PBE gives the (11$\bar{2}$0) face of potassium yttrium tetrafluoride (KYF$_{4}$) (No. 166) (6.0 Å thick) a mean NN distance of 2.244 Å, a separation of the film's two opposite outermost atomic planes of 5.788 Å and a minimum distance between any two atoms of 2.102 Å.
PBE gives the (111) surface of AuIn2 (Fm-3m) (7.7 Å film) (remark: doubtful: the k-mesh, or the interpolation on it, may be too coarse) a workfunction of 3.90 eV.
PBEsol gives the (001) face of BaHgPb (No. 12) (18.3 Å thick) a calculated VBM–CBM gap of 0.00 eV.
HSE03 predicts that a sheet of ScSbSeTe$_{2}$ (No. 160) (number of layers: 1) has a calculated VBM–CBM gap of 1.34 eV.
As measured, undoped SiC (3C, F-43m) has a band gap of 2.2 eV (298 K). HSE06 predicts that P incorporated on the C sublattice in 3C-silicon carbide (No. 216) (1 of 27 replaced) has a calculated maximum gap around the Fermi energy of 2.023 eV and a calculated energy gap between occupied and unoccupied states of 0.000 eV.
Experimentally, bulk GeO2 (hexagonal, quartz type, P3121) has a band gap of 6.6 eV. HSE06@PBE predicts that the (0001) surface of α-quartz GeO2 (P3221) (5.7 Å film) has a calculated VBM–CBM gap of 3.85 eV.
Experimentally, Ga0.6Al0.4N (alloy, wurtzite, P63mc) has a band gap of 4.22 eV (film, 295 K, optical transmission). LDA predicts that Pb incorporated on the Ga sublattice (site 2 of 2) in ordered Ga$_{0.6}$Al$_{0.4}$N (No. 119) (1 of 15 replaced) (remark: doubtful: the moment doesn't fit the electron count, so bands are partly filled on this k-mesh) has a calculated maximum gap around the Fermi energy of 1.593 eV and a calculated energy gap between occupied and unoccupied states of 0.000 eV.
r2SCAN+D3(BJ) gives BiSbTe$_{3}$ (No. 12) (remark: doubtful: it includes the strain energy of another functional's geometry) an E$_{f}$ of -0.19 eV/atom.
PBEsol predicts that the (100) face of ordered AlP$_{0.4}$As$_{0.6}$ (No. 44) (5.9 Å thick) has a calculated lowest direct band-gap energy E$_{dir}$ of 0.480 eV.
r2SCAN gives Nb incorporated on the Ti sublattice in ordered Zr$_{0.5}$Ti$_{0.5}$O$_{2}$ (No. 12) (1 of 6 replaced) an a of 12.81 Å, a length of lattice vector b of 3.889 Å, a c of 6.811 Å, an average distance from the impurity site to the 5 nearest atoms of 1.966 Å and a relative change in volume per atom of 1.315 %.
LDA gives the (100) face of Y$_{2}$Sc$_{2}$InN$_{5}$ (No. 12) (4.8 Å thick) (remark: doubtful: it includes the strain energy of another functional's geometry) a γ$_{surf}$ of 3.19 J/m2.
PBE gives a (001) film of palladium (Pd) (≈14 Å thick, Pd → Pt substitution at the outermost Pd sites) a mean NN distance of 2.769 Å, a vertical height h between the lowest and highest atoms of 11.74 Å and a nearest-neighbour distance from a substitution site to the rest of the slab of 2.756 Å.
PET-OMat-S (machine-learned potential) predicts that a neutral W-on-Te antisite (next to 3 Mo) in WMoSe$_{2}$Te$_{2}$ (No. 156) (24-site supercell, all Δμ = 0 relative to the elemental phases) (remark: doubtful: it includes the strain energy of another functional's geometry) has a formation energy E$_{f}$ of 4.45 eV.
PBE predicts that the (010) face of Sc$_{4}$AlGaN$_{6}$ (No. 12) (13.8 Å thick) has a conduction band minimum below the vacuum level of 2.70 eV.
r2SCAN+rVV10 predicts that a neutral Sn vacancy in Ti$_{2}$CSn MAX phase (32-atom simulation cell) has a D(E) averaged from about 0.4 eV below to about 0.4 eV above E$_{F}$ of 0.528 states/eV per atom.
PBE predicts that a substitutional P dopant in a sheet of carbon (C) (3.12% P doping) has an ionization potential of 4.38 eV.
PET-OMat-S (machine-learned potential) gives AuP$_{2}$I (No. 51) a mean atomic volume of 25.2 Å³/atom.
PBEsol predicts that the (110) face of RuFe$_{2}$Ni (No. 123) (8.4 Å thick) has a workfunction of 4.74 eV.
As measured, undoped Si3N4 (P31c) has an optical gap of 5.6 eV (powder, diffuse reflectance edge). LDA gives S incorporated on the N sublattice (site 4 of 4) in alpha-silicon nitride (1 of 16 replaced) (remark: doubtful: the moment doesn't fit the electron count, so bands are partly filled on this k-mesh) a calculated maximum gap around the Fermi energy of 3.887 eV and a calculated energy gap between occupied and unoccupied states of 0.000 eV.
Measurements on TiO2 (anatase, I41/amd) find a band gap of 3.2 eV (bulk). LDA gives titanium dioxide (TiO$_{2}$) (No. 62) a calculated VBM–CBM gap of 2.81 eV.
PET-MAD-S 1.6 (machine-learned potential) predicts that Ag$_{3}$CrO$_{4}$Br (No. 129) has a C$_{44}$ of 6.02 GPa, an ω$_{max}$(Γ) of the simulation cell of 838.3 cm^-1, a Poisson's ratio (Hill) of 0.425, a polycrystalline longitudinal elastic wave velocity v$_{l}$ of 3.488 km/s, an aggregate shear-wave velocity V$_{S}$ of 1.261 km/s and a Debye temperature Θ$_{D}$ from the average sound velocity of 167.6 K.
LDA gives the (110) surface of anatase HfO2 (I41/amd) (7.1 Å film) an ionization potential of 6.29 eV.
PBE predicts that the (10$\bar{1}$0) face of AlCu (No. 166) (5.6 Å thick) has a D(E) averaged from about 0.2 eV below to about 0.2 eV above E$_{F}$ of 0.343 states/eV per atom.
PBE predicts that Mo$_{3}$CrN$_{4}$ (No. 187) (remark: doubtful) has a D(E) averaged from about 0.2 eV below to about 0.2 eV above E$_{F}$ of 0.543 states/eV per atom, a Voigt–Reuss–Hill shear modulus of 209.3 GPa, a modulus of elasticity (Hill average) of 522.4 GPa, a C$_{11}$ of 593.4 GPa, a C$_{12}$ of 194.4 GPa and a C$_{13}$ of 197.2 GPa.